Calculated properties

Dy$_2$ScInO (space group P4/mmm) / r2SCAN / volume: 20.9 Å³/atom
BaIrRh (space group Imma) / r2SCAN / volume: 20.3 Å³/atom
Pt$_3$Al (space group Pm-3m) / MEAM (force field) / volume: 14.5 Å³/atom
Pt$_2$Se$_3$Te (space group P3m1), P = 2 GPa / optPBE-vdW / volume: 21.9 Å³/atom
RhSn$_2$ (space group Fm-3m) / r²SCAN+rVV10 / volume: 21.1 Å³/atom [lab value: RhSn2 (I4/mcm): volume = 19.37 Å³/atom (diffraction)]
TiW2Ir (space group P42/mmc) / PET-OMat-S (machine-learned potential) / volume: 15.7 Å³/atom
IrGe (space group Pnma) / rev-vdW-DF2 / volume: 16.2 Å³/atom [lab value: volume = 15.37 Å³/atom (diffraction)]
GeAs (space group I4mm) / HISS / volume: 19.9 Å³/atom